Benchmark for LiAlSi2O6 (C2/c)

Volume. Calculations give 9.74 Å³/atom with DFT-r2SCAN, 9.88 Å³/atom with optB86b-vdW, 10.06 Å³/atom with BEEF-vdW, 9.76 Å³/atom with DFT-HSE06, 9.9 Å³/atom with rev-vdW-DF2, 9.67 Å³/atom with r²SCANh, 9.8 Å³/atom with DFT-PBEsol, 10.29 Å³/atom with revPBE, 9.68 Å³/atom with SCAN, 10.29 Å³/atom with vdW-DF2, 9.8 Å³/atom with LAK, 10.36 Å³/atom with RPBE, 10.07 Å³/atom with DFT-PBE and 9.5 Å³/atom with DFT (LDA). Experiment gives 9.76 Å³/atom (298 K, diffraction) and 9.71 Å³/atom (54 K, diffraction).

Static dielectric constant. Calculations give 10.2 with DFT-HSE06. Experiment gives 8.4 (spodumene) and 6.4 (spodumene, ceramic, at 1 MHz).

Shear modulus. Calculations give 85 GPa with DFT-r2SCAN, 74 GPa with DFT-PBE, 71.1 GPa with vdW-DF2, 70.2 GPa with revPBE, 82.9 GPa with PBE0, 82.7 GPa with DFT-HSE06, 77.6 GPa with AM05, 76.2 GPa with rVV10, 87 GPa with r²SCAN+rVV10, 87.1 GPa with r²SCANh, 87.3 GPa with HSE06+D3, 85.6 GPa with HSEsol, 81.8 GPa with DFT (LDA) and 78.5 GPa with DFT-PBEsol. Experiment gives 72 GPa (spodumene, single crystal, 298 K, isotropic average).

Bulk modulus. Calculations give 139 GPa with revPBE+D3, 144 GPa with DFT-HSE06, 150 GPa with HSEsol, 144 GPa with PBE0, 138 GPa with DFT-PBEsol, 155 GPa with r²SCAN0, 138 GPa with rev-vdW-DF2, 140 GPa with vdW-DF3-opt2, 127 GPa with vdW-DF2, 147 GPa with DFT-r2SCAN, 135 GPa with B3LYP, 149 GPa with DFT (LDA), 130 GPa with DFT-PBE and 153 GPa with HSE06+D3. Experiment gives 123.5 GPa (spodumene, single crystal, 298 K, adiabatic).

Density. Calculations give 3.149 g/cm³ with DFT-PBEsol, 3.17 g/cm³ with DFT-r2SCAN, 3.07 g/cm³ with DFT-PBE and 3.167 g/cm³ with DFT-HSE06. In the lab it is 3.18 g/cm³ (spodumene, specific gravity), 3.2 g/cm³ (α-spodumene), 3.19 g/cm³ (spodumene, calculated from X-ray cell) and 3.188 g/cm³ (spodumene, 298 K, X-ray).

Poisson's ratio. Calculations give 0.259 with PBE0, 0.257 with r²SCAN+D3, 0.261 with DFT-PBEsol, 0.26 with DFT-PBE, 0.265 with vdW-DF2, 0.257 with r²SCAN0, 0.259 with DFT-HSE06, 0.258 with vdW-DF-cx, 0.258 with r²SCAN+rVV10, 0.257 with AM05, 0.262 with B3LYP, 0.257 with r²SCAN+D4, 0.268 with DFT (LDA) and 0.257 with DFT-r2SCAN. Experiment gives 0.26 (spodumene, isotropic Voigt-Reuss-Hill average from single-crystal elastic constants).